Crystal	Space group	System	lab value	Functional	Remark	Result
WVO4	Pmn21	+3% biaxial strain in the (010) plane	-	PBE	-	density of states within about 0.4 eV of the Fermi level 0.465 states/eV per atom; spin polarisation near the Fermi level 40.32 %; largest spin moment on one atom 1.631 μB; energy relative to the unstrained cell 16.35 meV/atom; mean in-plane stress, positive in tension 8.091 GPa
K14Co2O9	P-3	-	-	r2SCAN	-	net moment 0.2 μB per atom
Zr5AuSn3	P63/mcm	-	-	r2SCAN	-	density of states within about 0.4 eV of the Fermi level 0.726 states/eV per atom
MnFeCo3Ni3	R-3m	-	-	PET-OMat-S (machine-learned potential)	-	energy of formation 0.0 eV per atom
ordered Si0.5Ge2.5N4	Pm	-3% biaxial strain in the (010) plane	-	PBE+D3(BJ)	-	hole mass (harmonic mean over directions) 1.274 m_e
HfGeTi2O8	P422	at 20 GPa	-	HSE06	-	calculated smallest direct gap 2.083 eV
delafossite CuRhO2	R-3m	+1.2% biaxial strain in the (0001) plane	unstrained CuRhO2 (R-3m): volume 11.71 Å³/atom (diffraction)	PET-OMAD-S (machine-learned potential)	-	volume 12 Å³ per atom
MoReS4	P-6m2	-	-	r2SCAN	-	density of states within about 0.2 eV of the Fermi level 0.547 states/eV per atom
TiCd	P4/nmm	-	-	LAK	-	energy of formation 0.0 eV per atom
PtCu2	C2/m	+2% biaxial strain in the (001) plane	-	LDA	-	density of states within about 0.2 eV of the Fermi level 0.407 states/eV per atom; energy relative to the unstrained cell 9.271 meV/atom; mean in-plane stress, positive in tension 5.883 GPa
ordered Mg0.875Zn0.125Se0.75Te0.25	Amm2	-	-	PET-OMat-S (machine-learned potential)	-	lowest optical phonon at the zone centre (negative if imaginary) 40.15 cm⁻¹
cubic CsGeBr3	-	-	-	LDA	doubtful: the gap is so narrow that the bands may be crossed or inverted	calculated band gap 0.1 eV
Zr4Al3	P6/mmm	+2.4% biaxial strain in the (0001) plane, other dimensions held	unstrained Zr4Al3 (P6/mmm): band gap 0 eV (metallic, no gap)	PBE	-	calculated band gap 0.0 eV
Mg3SSe2	P3m1	-	-	PBE	-	lowest optical phonon at the zone centre (negative if imaginary) 49.57 cm⁻¹; mean electronic relative permittivity 4.450
CuC5N3H4S	P21	-	-	PBE+D3(BJ)	-	calculated smallest direct gap 1.283 eV
Hf5MoC4	P-3m1	at 6 GPa	-	vdW-DF-cx	-	density of states within about 0.2 eV of the Fermi level 0.367 states/eV per atom
RuRh	P2/m	+1.5% biaxial strain in the (010) plane	-	PBE	-	longest distance from Rh to its first shell of neighbours 2.803 Å; strain normal to the (010) plane -0.905 %
TaNO	C2/m	+0.8% uniaxial strain along [100]	unstrained TaNO (C2/m): volume 13.51 Å³/atom (diffraction)	PBEsol	-	volume 13 Å³ per atom
Mo5B6	Cmmm	+1.5% biaxial strain in the (001) plane	-	MACE-MPA-0 (machine-learned potential)	-	volume 10 Å³ per atom
ScAs	P63/mmc	started as wurtzite	ScAs (Fm-3m): band gap 0 eV (metallic, no gap)	r2SCAN	-	calculated band gap 0.0 eV
infinite-layer CaCuO2	-	-	-	PBE	-	volume 12 Å³ per atom
IrCo2Ag	P3m1	-	-	PET-OMat-S (machine-learned potential)	-	energy of formation 0.2 eV per atom
MoTaSTe3	P3m1	-	-	PBE	-	density of states within about 0.2 eV of the Fermi level 0.603 states/eV per atom
Rb2FeZnF6	R3m	-	-	r2SCAN	-	net moment 0.4 μB per atom